| crystal | space group | theory | remark | result | measured |
|---|---|---|---|---|---|
| silver sulfide (Ag2S) | Cmcm | DFT-HSE06 | - | calculated band gap 2.09 eV | Ag2S (P21/c): band gap 1.0 eV (diffuse reflectance spectroscopy) |
| beryllium hydride (BeH2) | I-42d | DFT-r2SCAN | - | volume 8.1 Å³ per atom | BeH2 (Ibam): volume 8.09 Å³/atom (diffraction) |
| tungsten molybdenum fluoride (WMoF6) | P4/mmm | r2SCAN+U | - | density 4.67 g/cm³; energy above competing phases 30 meV/atom | - |
| lead fluoride (PbF4) | P62 | DFT-r2SCAN | - | volume 12.6 Å³ per atom | PbF4 (I4/mmm): volume 14.48 Å³/atom (diffraction) |
| BiHgS2Cl | C2/m | DFT (LDA) | - | calculated band gap 1.58 eV | - |
| MnCrSe2 | Pnnm | DFT-r2SCAN | the magnetic order is undecided | net magnetic moment 0.25 μB per atom | - |
| BaPtSbH | P3m1 | DFT-PBEsol | - | formation energy -0.74 eV per atom | - |
| UCo3B2 | P6/mmm | DFT-r2SCAN | - | volume 10.7 Å³ per atom | volume 10.89 Å³/atom (diffraction) |
| yttrium scandium phosphide (Y2ScP3) | P-3m1 | DFT-r2SCAN | - | formation energy -1.79 eV per atom | - |
| potassium lithium zinc sulfide (KLiZnS2) | I-4m2 | r2SCAN+rVV10 | - | formation energy -1.32 eV per atom | - |
| rubidium silver nickel fluoride (Rb2AgNiF6) | I4/mmm | r2SCAN+U | - | density 4.96 g/cm³; energy above competing phases -7 meV/atom | - |
| Cs4FeS2I2 | Immm | r2SCAN+rVV10 | - | formation energy -1.39 eV per atom | - |